First-principles data

With GGA-PBEsol, we obtain for C_N in Al1 As1 Ga1 N1 [P3m1] (x_C = 25%) a lattice parameter a of 3.505 Å, a c of 6.135 Å, a mean dopant-site bond length (CN = 4) of 2.019 Å and a per-atom volume change ΔV/V_0 of -0.941 %.
With HSE06@PBE, we obtain for InGaN2 [P3m1] a theoretical largest eigenvalue gap in the neighborhood of the Fermi level of 1.162 eV and a theoretical highest occupied to lowest unoccupied eigenvalue gap of 1.162 eV. In the lab, In0.5Ga0.5N (alloy, wurtzite, P63mc) shows a band gap of 1.75 eV (film, 295 K, optical absorption).
With GGA-PBEsol, we obtain for the (110) facet of Mg1 N2 Ta1 [P4/mmm] (8.7 Å thick layer) (remark: doubtful) a WF of 2.79 eV.
With GGA-PBEsol, we obtain for Zn substituting for Al in Sc3Al2N5 [R-3m] (25% Zn) (remark: doubtful: the moment doesn't fit the electron count, so bands are partly filled on this k-mesh) a net spin magnetization integrated over the cell of 0.785 μB and a maximum local spin moment of 0.265 μB.